Simulation summary

Sn2SiGeO8 (Imm2, No. 44) by DFT-PBEsol → calculated E_gap 1.68 eV
ScKO2 (R-3m, No. 166), uniaxially strained by +3% along [1-100] by mBJ → calculated E_gap 5.16 eV
ordered In0.5Al0.5P (P3m1, No. 156) by r2SCAN+D3(BJ) → calculated E_gap 1.78 eV [measured: In0.5Al0.5P (alloy, F-43m): smallest direct gap 2.69 eV (film, 5 K)]
Co5Ir (C2/m, No. 12), uniaxially strained by +0.5% along [100] by DFT-PBEsol → calculated E_gap 0.00 eV
Cd2SnGeO6 (R3) by HSE06@PBE → calculated E_gap 2.58 eV
In2BSb3 (Imm2, No. 44), uniaxially strained by -2.4% along [001] by PBE+D3(BJ) → calculated E_gap 0.00 eV
Sn2CuPt (Pnnm, No. 58) by WC → calculated E_gap 0.00 eV
PbFBr (P4/nmm, No. 129), fixed PbFCl cell by WC → calculated E_gap 2.43 eV
TiNbCN (P4/mmm) by LDA+SOC → calculated E_gap 0.00 eV
Mg2TiO4 (P-3m1), on the lattice of Mg2SiO4 by PBE+U → calculated E_gap 4.58 eV
HfGaAs2F (P-6m2, No. 187) by DFT-HSE06 → calculated E_gap 0.00 eV
GaTa (Cmmm), +3% uniaxial strain along [010] by DFT (LDA) → calculated E_gap 0.00 eV
ZrNbF6 (Fm-3m) by PW91 → calculated E_gap 0.00 eV
La2Si2O7 (P21/m, No. 11) by DFT-HSE06 → calculated E_gap 6.69 eV
NbNa3O8 (I-42m, No. 121) by DFT-PBEsol → calculated E_gap 2.65 eV
Ag5CuGaSn (Pmm2), +1.5% uniaxial strain along [100] by revTPSS → calculated E_gap 0.00 eV